Calculated properties

When orthorhombic Ba2GeS5Y [Cmc21, orthorhombic] is calculated with r2SCAN with spin–orbit coupling (remark: The undoped crystal's own electrons and holes change the coefficient by 10 μV/K or more up to 10²¹ per cm³ at 300 K, up to 10²¹ at 600 K and up to 10²¹ at 900 K, and the second set's often at heavier doping and lower temperature too. Those values, of which some even have their sign reversed, hang on the overlap, and on giving electrons and holes the same relaxation time. r2SCAN can close a real gap. HSE06 gives these bands no gap), the undoped Seebeck coefficient with scattering by density of states (300 K) is 0 μV/K, the undoped Seebeck coefficient with scattering by density of states (600 K) is 0 μV/K and the undoped Seebeck coefficient with scattering by density of states (900 K) is 1 μV/K. We ran r2SCAN+U on orthorhombic BaMoO3 [C2221, orthorhombic] and found that its mean phonon frequency (Ba) is 87 cm-1, its mean phonon frequency (Mo) is 233 cm-1 and its mean phonon frequency (O) is 387 cm-1. When electrons in cubic AlO2Tl [Fd-3m, cubic] is calculated with r2SCAN with spin–orbit coupling, the Seebeck coefficient at 300 K (doping 1e+18 per cm³) is -392 μV/K, the Seebeck coefficient at 300 K (doping 1e+19 per cm³) is -203 μV/K, the Seebeck coefficient at 300 K (doping 1e+20 per cm³) is -66 μV/K and the Seebeck coefficient at 300 K (doping 1e+21 per cm³) is -85 μV/K. We ran r2SCAN on InGaS3 [P61] (remark: signs depend on the cell's orientation) and found that its second-harmonic coefficient (d33) is -10.6 pm/V and its second-harmonic coefficient (d31) is 3.87 pm/V. When holes in t-CPPD (Ca2P2O7·2H2O) is calculated with r2SCAN with spin–orbit coupling (remark: The holes are so heavy that they may hop rather than move in bands, which the calculation assumes), the Seebeck coefficient at 300 K (doping 1e+18 per cm³) is 753 μV/K, the Seebeck coefficient at 300 K (doping 1e+19 per cm³) is 554 μV/K, the Seebeck coefficient at 300 K (doping 1e+20 per cm³) is 356 μV/K and the Seebeck coefficient at 300 K (doping 1e+21 per cm³) is 157 μV/K. We ran HSE06 with spin–orbit coupling on electrons in Na2SnTeO6 [P21/c] and found that its Seebeck coefficient at 900 K (doping 1e+18 per cm³) is -531 μV/K, its Seebeck coefficient at 900 K (doping 1e+19 per cm³) is -334 μV/K and its Seebeck coefficient at 900 K (doping 1e+20 per cm³) is -153 μV/K. We ran r2SCAN with spin–orbit coupling on electrons in In3AsS3 [Cm] (remark: The undoped crystal's own electrons and holes change the coefficient by 10 μV/K or more up to 10¹⁸ per cm³ at 900 K, and the second set's often at heavier doping and lower temperature too. Those values hang on the gap, and on giving electrons and holes the same relaxation time. r2SCAN usually makes a gap too narrow. HSE06 gives these bands a gap of 1.25 eV) and found that its Seebeck coefficient at 600 K (doping 1e+18 per cm³) is -345 μV/K, its Seebeck coefficient at 600 K (doping 1e+19 per cm³) is -164 μV/K and its Seebeck coefficient at 600 K (doping 1e+20 per cm³) is -54 μV/K. We ran r2SCAN+rVV10 on Rb2CuBr2Cl2 [Cmce] and found that its volume is 29.4 Å³/atom. Measurements on Rb2CuBr2Cl2 (Cmce) find a volume of 30.52 Å³/atom (diffraction). When Heusler Ru2TiGa [Fm-3m] is calculated with r2SCAN, the highest phonon energy is 36 meV. When tetragonal Ag2SnTe4Zn [I-4, tetragonal] is calculated with r2SCAN and r2SCAN+rVV10, the highest polar longitudinal frequency is 190 cm-1. We ran r2SCAN+rVV10 on SnSe3 [P21/m] and found that its rms displacement along one axis at 298 K (Sn) is 0.127 Å and its rms displacement along one axis at 298 K (Se) is 0.145 Å. When monoclinic vanadium oxytrifluoride [P21/c, monoclinic] (for T = 300 K) is calculated with r2SCAN+rVV10, the cubic forces at classical thermal displacements percent of harmonic is 15, the four phonon percent of heat carrying phonons scattering is 13 and the tunnelling percent of conductivity is 13. When monoclinic B2Li3O6Sc [P21/c, monoclinic] (for T = 300 K) is calculated with r2SCAN, the lattice thermal conductivity is 5.5 W/(m K), the isotopically pure lattice thermal conductivity is 5.6 W/(m K), the lattice thermal conductivity in 100 nm grains is 4.0 W/(m K), the lattice thermal diffusivity is 2.0 mm²/s, the isochoric heat capacity is 2.77 MJ/(m³ K) and the heat capacity weighted anharmonic linewidth percent of frequency is 2.8. We ran r2SCAN on Na3AuO2 [P42/mnm] and found that its electronic permittivity is 3.16, its ionic permittivity is 3.91, its refractive index is 1.78, its birefringence is 0.087, its reflectance below the gap is 0.078 and its electronic polarisability is 10.6 Å³ per formula unit. We ran HSE06 with spin–orbit coupling on electrons in monoclinic F7InSr2 [P21/c, monoclinic] and found that its Seebeck coefficient at 600 K (doping 1e+18 per cm³) is -512 μV/K, its Seebeck coefficient at 600 K (doping 1e+19 per cm³) is -316 μV/K and its Seebeck coefficient at 600 K (doping 1e+20 per cm³) is -140 μV/K. When hexagonal GaRhZr [P-62m, hexagonal] is calculated with r2SCAN, the highest mode slope is 2.2 cm-1/GPa, the highest mode Gruneisen parameter is 1.56, the least Gruneisen parameter of modes from 50 cm-1 is 0.9 and the bulk modulus is 161 GPa. We ran r2SCAN on tetragonal SV3 [I-42m, tetragonal] and found that its rms displacement along one axis at 298 K (V) is 0.064 Å and its rms displacement along one axis at 298 K (S) is 0.069 Å. We ran r2SCAN on Zn3Mo2O9 [P21/m] and found that its highest phonon frequency is 1006 cm-1, its highest longitudinal phonon frequency at gamma is 1006 cm-1, its mean phonon frequency is 357 cm-1, its Debye temperature of the mean phonon frequency is 684 K, its widest phonon gap is 146 cm-1 and its zero point energy is 66.3 meV/atom. When monoclinic MnH2C6O4S [C2/c, monoclinic] is calculated with r2SCAN+rVV10, the mean on site force constant (Mn) is 150 N/m, the mean on site force constant (H) is 226 N/m, the mean on site force constant (C) is 762 N/m, the mean on site force constant (O) is 404 N/m and the mean on site force constant (S) is 339 N/m. When electrons in orthorhombic CaLiSb [Pnma, orthorhombic] is calculated with r2SCAN with spin–orbit coupling (remark: The undoped crystal's own electrons and holes change the coefficient by 10 μV/K or more up to 10¹⁸ per cm³ at 900 K, and the second set's often at heavier doping and lower temperature too. Those values hang on the gap, and on giving electrons and holes the same relaxation time. r2SCAN usually makes a gap too narrow. HSE06 gives these bands a gap of 1.06 eV), the Seebeck coefficient at 600 K (doping 1e+18 per cm³) is -632 μV/K, the Seebeck coefficient at 600 K (doping 1e+19 per cm³) is -435 μV/K, the Seebeck coefficient at 600 K (doping 1e+20 per cm³) is -244 μV/K and the Seebeck coefficient at 600 K (doping 1e+21 per cm³) is -89 μV/K. When tetragonal AgInMg2Te4 [I-42m, tetragonal] is calculated with r2SCAN+rVV10 and r2SCAN, the strongest Raman line is 132 cm-1, the strongest Raman line percent of area is 33, the strongest Raman line efficiency is 2400 ×10⁻⁹ per cm per sr, the total Raman efficiency is 7200 ×10⁻⁹ per cm per sr and the mean electronic permittivity is 6.67. We ran r2SCAN+rVV10 on trigonal Ca2P2Sr [P-3m1, trigonal] and found that its mean on site force constant (Sr) is 59 N/m, its mean on site force constant (Ca) is 91 N/m and its mean on site force constant (P) is 92 N/m. We ran r2SCAN+U on triclinic calcium manganese pyrophosphate [P-1, triclinic] (for T = 600 K) and found that its lattice thermal conductivity is 1.6 W/(m K), its isotopically pure lattice thermal conductivity is 1.6 W/(m K), its lattice thermal conductivity in 100 nm grains is 1.5 W/(m K), its lattice thermal diffusivity is 0.51 mm²/s, its isochoric heat capacity is 3.04 MJ/(m³ K) and its heat capacity weighted anharmonic linewidth percent of frequency is 6.2. When electrons in Sc2Rh5AlB2 [P4/mbm] is calculated with r2SCAN with spin–orbit coupling (remark: The undoped crystal's own electrons and holes change the coefficient by 10 μV/K or more up to 10²¹ per cm³ at 300 K, up to 10²¹ at 600 K and up to 10²¹ at 900 K, and the second set's often at heavier doping and lower temperature too. Those values, of which some even have their sign reversed, hang on the overlap, and on giving electrons and holes the same relaxation time. r2SCAN can close a real gap. HSE06 gives these bands no gap), the Seebeck coefficient at 300 K (doping 1e+18 per cm³) is 26 μV/K, the Seebeck coefficient at 300 K (doping 1e+19 per cm³) is 26 μV/K, the Seebeck coefficient at 300 K (doping 1e+20 per cm³) is 26 μV/K and the Seebeck coefficient at 300 K (doping 1e+21 per cm³) is 25 μV/K.